DFT results

1. CePt in Cmcm: r²SCAN lattice constant a 3.899 Å, lattice constant b 11.183 Å, lattice constant c 4.423 Å; vs experimental value: a = 3.884, b = 10.845, c = 4.516 Å (diffraction, on the paper's own axes)
2. CsTmCdTe₃ in Cmcm: r²SCAN0 (remark: 4f levels left out) calculated energy band gap 3.16 eV; vs experimental value: band gap 2.01 eV (orthorhombic)
3. γ'-molybdenum monocarbide: r²SCAN bulk modulus 349 GPa
4. LuAg₂ in I4/mmm: BEEF-vdW lattice constant a 3.707 Å, lattice constant c 9.309 Å; vs experimental value: a = 3.628, c = 9.113 Å (MoSi2 type)
5. defect chalcopyrite HgIn₂Te₄: HSEsol E_f -0.40 eV/atom
6. pyrite-type MnTe2 in Pa-3: MS2 cell volume per atom 26.2 Å³ per atom; vs experimental value: volume 27.89 Å³/atom (diffraction)
7. 2-manganese tetraphosphide: r²SCAN+D3 spin moment of manganese 0.00 μ_B
8. tetraberyllium boride in P4/nmm: revPBE isotropic modulus of rigidity 146 GPa, orientation-averaged Young's modulus 321 GPa, Poisson's ratio of a randomly oriented polycrystal 0.101, c11 359 GPa, c12 -11.6 GPa, c13 53.5 GPa; vs experimental value: shear modulus 135 GPa (ceramic, contains BeO and BeB2 impurities, some porosity), Poisson's ratio 0.094 (ceramic, 1.5% voids)
9. cubic thallium iodide: PBE0 (remark: too near zero to be told from an imaginary frequency) TO phonon frequency at Γ 19.5 1/cm; vs experimental value: zone-centre TO phonon 52 cm⁻¹ (CsCl type)
10. delafossite silver gallium oxide in R3̄m: PET-OMAD, Reuss's bound at 300 K, on a structure that the potential relaxed and DFT didn't bulk modulus 137 GPa; vs experimental value: bulk modulus 172 GPa (delafossite, powder, high-pressure X-ray diffraction)
11. Tl₂CeP₂S₇ in P2₁/c: optB86b-vdW lattice constant a 9.213 Å, lattice constant b 6.715 Å, lattice constant c 20.412 Å, beta 107.90 °
12. rock-salt nickel oxide: DFT-LDA (remark: without LO-TO splitting) top zone-centre optical mode 371 1/cm; vs experimental value: highest zone-centre phonon 399 cm⁻¹ (at room temperature, by infrared reflectivity, on a single crystal)
13. Ce₃Ga₃Ge₂O₁₀S₃ in P6̄2c: BEEF-vdW cell volume per atom 16.2 Å³ per atom
14. Cs₂CuNbSe₄ in Fddd: PBE0 calculated minimum direct band gap 3.63 eV
15. zinc-blende aluminum arsenide in F4̄3m, geometry: r2SCAN: HSE calculated minimum direct band gap 2.87 eV; vs experimental value: smallest direct gap 3.0 eV (298 K)
16. pyrite-type rhodium diselenide, geometry: r2SCAN: HISS calculated energy band gap 0.00 eV; vs experimental value: RhSe2 (IrSe2 structure, Pnma): optical gap 0.6 eV (polycrystal, n-type)
17. chromium(III) oxychloride in Pmmn: r²SCAN+D3 lattice constant a 3.184 Å, lattice constant b 3.852 Å, lattice constant c 7.742 Å; vs experimental value: a = 3.179 Å (on the paper's own axes)
18. zinc-blende gallium phosphide, geometry: r2SCAN: QSGW calculated minimum direct band gap 3.10 eV; vs experimental value: smallest direct gap 2.9 eV (300 K)
19. CoPS3 in C2/m: vdW-DF3-opt2 total magnetic moment per atom 0.00 μB/atom
20. alpha-zirconium tungstate: r²SCAN orientation-averaged Young's modulus 87.6 GPa, Poisson's ratio of a randomly oriented polycrystal 0.354, c12 71.8 GPa, c13 71.8 GPa, c44 27.2 GPa, c66 27.2 GPa; vs experimental value: C12 75.5 GPa (0 K, resonant ultrasound), C44 26.2 GPa (alpha, cubic, single crystal, 300 K, pulse-echo ultrasound)
21. FeSi-type RuGe: rev-vdW-DF2 cell volume per atom 14.4 Å³ per atom
22. rock-salt ytterbium monosulfide in Fm3̄m: MS2 c33 199 GPa, c44 41.7 GPa, c66 41.7 GPa
23. Ce₆Si₄S₁₇ in P1̄: r²SCAN+D3 calculated minimum direct band gap 0.71 eV; vs experimental value: band gap 2.56 eV (triclinic)
24. sodium hexatitanate in C2/m, geometry: r2SCAN: r²SCANh calculated minimum direct band gap 4.34 eV; vs experimental value: band gap 3.5 eV (powder)
25. chalcopyrite TlCuSe₂: revPBE+D3 E_f -0.11 eV/atom; vs experimental value: formation enthalpy -97.2 kJ/mol (298 K, EMF)
26. AgAuTe₄ in P2/c: revPBE+D3 lattice constant a 8.769 Å, lattice constant b 4.285 Å, lattice constant c 10.052 Å, beta 124.43 °; vs experimental value: b = 4.478 Å (X-ray structure refinement, on the paper's own axes)
27. MnPSe3 in R-3: GGA-PBE cell volume per atom 27.0 Å³ per atom
28. SrMn₂As₂ in P3̄m1: r²SCAN E_f -0.93 eV/atom
29. tetragonal ADA (ammonium dihydrogen arsenate): BLYP electronic part of the relative permittivity (εel) 2.47
30. hcp Y in P63/mmc: r²SCAN total magnetic moment per atom 0.69 μB/atom
31. zinc tungstate in P2/c: revPBE+D3 E_f -1.82 eV/atom; vs experimental value: formation enthalpy -294.6 kcal/mol (sanmartinite, 298 K)
32. magnesite (MgCO3) in R-3c: r²SCAN+D3 ε(0) 6.4; vs experimental value: static permittivity 8.1 (291 K, at 0.2 MHz)